DFT results

spinel WNa<sub>2</sub>O<sub>4</sub> was studied in HSE06+D3, where its theoretical direct gap E<sub>g</sub>^dir equals 6.88 eV. Within r2SCAN+D4, rocksalt SrO is found to have a C<sub>33</sub> of 188 GPa, a C<sub>44</sub> of 55.5 GPa and a C<sub>66</sub> of 55.5 GPa. When it is measured, the C44 is 59 GPa (cubic, single crystal, 300 K). Within PET-OMat (a learned potential that was trained on PBE), at its own relaxed structure and not DFT's, α-BeCl2 (Ibam) is found to have an average volume per atom of 28.2 Å^3/atom. In the lab, it shows a volume of 22.58 Å³/atom (diffraction). tetragonal LaOCl (P4/nmm) was studied in DFT (r2SCAN), where its a-axis lattice constant equals 4.129 angstrom and its c lattice constant equals 6.952 angstrom. Measurements on it find a = 4.107, c = 6.865 Å (powder X-ray diffraction).